Simulation summary

compound & symmetry & case & method & remark & result & measured \\
\hline
SnCaAg$_2$S$_4$ & I$\bar{4}$2m & - & LAK & doubtful: it includes the strain energy of another functional's geometry & formation enthalpy -0.9 eV per atom & - \\
Ge$_2$TeSe$_6$ & C2/m & - & rVV10 & without LO-TO splitting & top zone-centre optical mode 243 1/cm & - \\
TiNbGaAl & Pmmm & +2% biaxial strain in the (100) plane, other dimensions held & PET-OMat-S (machine-learned potential) & - & E$_{strained}$ − E$_{unstrained}$ 11.06 meV atom⁻¹; mean in-plane normal stress in the tension-positive convention 5.069 GPa & - \\
Ti$_3$N$_2$ & R$\bar{3}$m & in the Hf$_3$N$_2$ lattice & hybrid DFT (HSE06) & - & density of states N(E) averaged over approximately E$_F$ ± 0.2 eV 0.275 states/eV per atom & - \\
Sr4BaS5 & I4/mmm & - & mBEEF & - & m$_h$* (harmonic average over directions) 0.652 m_e & - \\
TaIrSi & F-43m & -1.5% uniaxial strain along [111] & PET-MAD-S 1.6 (machine-learned potential) & without LO-TO splitting & top zone-centre optical mode 314 1/cm & - \\
NiAuSb$_2$ & P$\bar{3}$m1 & - & DFT-PBEsol & without LO-TO splitting & top zone-centre optical mode 202 1/cm & - \\
NiPt$_7$ & Fm$\bar{3}$m & -1% (001) biaxial strain & MACE-MPA-0 (machine-learned potential) & - & volume per atom 15 A^3/atom & - \\
Ga$_2$InP$_3$ & I$\bar{4}$m2 & -2.4% (001) biaxial strain & GFN1-xTB (tight binding) & - & volume per atom 23 A^3/atom & - \\
Sc$_4$GeSe$_2$O & P2/m & - & hybrid DFT (HSE06) & - & density of states N(E) averaged over approximately E$_F$ ± 0.2 eV 0.340 states/eV per atom & - \\
In$_2$Pt$_3$Sr & P6/mmm & in the SrPt$_3$Al$_2$ lattice & SCAN & - & calculated bandgap 0.0 eV & - \\
GeSi$_6$C & P3m1 & +0.5% (0001) biaxial strain & WC & - & calculated bandgap 0.0 eV & - \\
AlAs$_3$BIn & Pmn2$_1$, #31 & - & DFT (r2SCAN) & - & theoretical density 4.950 g cm⁻³; mean nearest-neighbour distance 2.279 angstrom; unit-cell parameter a 3.877 angstrom; b-axis lattice constant 11.87 angstrom; unit-cell edge length c 5.500 angstrom; d$_{avg}$ (As site to first-shell neighbours) 2.327 angstrom & - \\
ordered Mg$_{0.5}$Zn$_{0.5}$O & P4/mmm & ε_[110] = +3%, uniaxial & hybrid DFT (HSE06) & - & calculated lowest direct band-gap energy E$_{dir}$ 4.352 eV & Mg0.5Zn0.5O (alloy, P63mc): band gap 4.5 eV (film) \\
ordered MgAs$_{0.5}$P$_{3.5}$ & P1 & - & r2SCAN+D3(BJ) & - & volume per atom 20 A^3/atom & - \\
Y$_2$O$_2$Te & I4/mmm & ε_[100] = +1.6%, uniaxial & hybrid DFT (HSE06) & - & calculated lowest direct band-gap energy E$_{dir}$ 2.880 eV; E$_{strained}$ − E$_{unstrained}$ 2.613 meV atom⁻¹; stress along the uniaxial loading direction (positive for tension) 2.827 GPa & - \\